- TiWAl2 (P4/mmm), lattice fixed to that of TiCuAl2: DFT-r2SCAN (remark: doubtful) Fermi-surface average of vF 3.456 10⁵ m/s
- D022 VAl3, (001) biaxial strain, ε = +1%: PW91 Fermi-surface average of vF 2.093 10⁵ m/s, strain energy per atom 2.993 meV per atom, average in-plane normal stress (+ tensile, − compressive) 2.928 GPa
- alpha-Ta2C (P-3m1), -3.6% biaxial strain in the (0001) plane: RPBE (remark: doubtful) Fermi-surface average of vF 4.057 10⁵ m/s
- Ag3Sn (Pm-3m): DFT-PBE (remark: doubtful) Fermi-surface average of vF 11.76 10⁵ m/s
- L12 Ni3Ge, +2.4% strain applied along the [111] axis: DFT-PBE Fermi-surface average of vF 1.580 10⁵ m/s, strain energy per atom 5.064 meV per atom, uniaxial stress (+ tensile, − compressive) 5.925 GPa
- AuPd2In (P-3m1), lattice fixed to that of AuAg2In: AM05 (remark: doubtful) Fermi-surface average of vF 5.509 10⁵ m/s
- D022 TaGa3: vdW-DF2 (remark: doubtful) Fermi-surface average of vF 3.650 10⁵ m/s
- Ag2CuSn (I-4m2): DFT-r2SCAN (remark: doubtful) Fermi-surface average of vF 9.856 10⁵ m/s
- ZrS (P4/nmm), +6.75% shear, axes [100] and [001]: DFT-PBEsol (remark: doubtful) Fermi-surface average of vF 5.078 10⁵ m/s
- LaPb3 (Pm-3m): DFT-r2SCAN (remark: doubtful) Fermi-surface average of vF 5.407 10⁵ m/s
- NbZrN2 (P-6m2): DFT-PBE (remark: doubtful) Fermi-surface average of vF 4.194 10⁵ m/s
- B2 CoAl: BLYP (remark: doubtful) Fermi-surface average of vF 2.759 10⁵ m/s
- AgSn3 (P-3m1), lattice fixed to that of AgIn3: PBE+D3(BJ) (remark: doubtful) Fermi-surface average of vF 9.171 10⁵ m/s
- Ag (Fm-3m), (001) biaxial strain, ε = +0.75%: revPBE Fermi-surface average of vF 14.09 10⁵ m/s, direction-averaged ωp 8.989 eV, in-plane Drude plasma frequency 8.989 eV, intraband plasma frequency ωp (E ∥ c) 8.990 eV, directionally averaged resistivity–mean free path product 8.788 10⁻¹⁶ Ω m², in-plane ρλ product 8.786 10⁻¹⁶ Ω m²; vs experiment: unstrained Ag (Fm-3m): plasma energy 8.9 eV (Drude fit to optical data), plasma energy 8.81 eV
- beta-PdCu: DFT-r2SCAN Fermi-surface average of vF 4.071 10⁵ m/s, direction-averaged ωp 5.977 eV, directionally averaged resistivity–mean free path product 9.816 10⁻¹⁶ Ω m²
- SnS (P42/mmc), lattice fixed to that of PtS: DFT-r2SCAN (remark: doubtful) Fermi-surface average of vF 5.440 10⁵ m/s
- AgIn3 (P-6m2): DFT-PBE (remark: doubtful) Fermi-surface average of vF 10.81 10⁵ m/s
- epsilon-TiH2 (I4/mmm), under an applied pressure of 9 GPa: AM05 (remark: doubtful) Fermi-surface average of vF 2.810 10⁵ m/s
- AuCu3-type YIn3, under an applied pressure of 8 GPa: DFT-PBEsol (remark: doubtful) Fermi-surface average of vF 6.683 10⁵ m/s
- Hf2CO (R3m): AM05 (remark: doubtful) Fermi-surface average of vF 3.338 10⁵ m/s
- B2 AlPt (Pm-3m): WC (remark: doubtful) Fermi-surface average of vF 10.11 10⁵ m/s
- CaCuS2 (P4/mmm): revPBE Fermi-surface average of vF 6.744 10⁵ m/s
- α′-Ag3In (Pm-3m), (001) biaxial strain, ε = -1%: DFT-r2SCAN Fermi-surface average of vF 12.49 10⁵ m/s, direction-averaged ωp 8.579 eV, in-plane Drude plasma frequency 8.618 eV, intraband plasma frequency ωp (E ∥ c) 8.499 eV, directionally averaged resistivity–mean free path product 9.138 10⁻¹⁶ Ω m², in-plane ρλ product 8.993 10⁻¹⁶ Ω m²
- breithauptite (NiSb) (P63/mmc), under an applied pressure of 10 GPa: DFT-PBE (remark: doubtful) Fermi-surface average of vF 6.743 10⁵ m/s
- CoTe (P63/mmc): DFT-PBE Fermi-surface average of vF 3.235 10⁵ m/s
- L21 ZrAu2In: DFT-PBEsol (remark: doubtful) Fermi-surface average of vF 7.034 10⁵ m/s
- alpha-Mg, (0001) biaxial strain, ε = +0.5%: PBE+D3 (remark: doubtful) Fermi-surface average of vF 9.162 10⁵ m/s
- NiAs-type NiS, -0.8% strain applied along the [1-100] axis: DFT-r2SCAN (remark: doubtful) Fermi-surface average of vF 3.203 10⁵ m/s
- LaIn3 (Pm-3m): DFT-PBEsol (remark: doubtful) Fermi-surface average of vF 6.820 10⁵ m/s
- omega-Ti, under an applied pressure of 12 GPa: DFT (LDA) Fermi-surface average of vF 2.706 10⁵ m/s
- InAl (Fd-3m): DFT-r2SCAN (remark: doubtful) Fermi-surface average of vF 13.56 10⁵ m/s
- RuIr (P-6m2), on the lattice of LiIr: WC (remark: doubtful) Fermi-surface average of vF 5.883 10⁵ m/s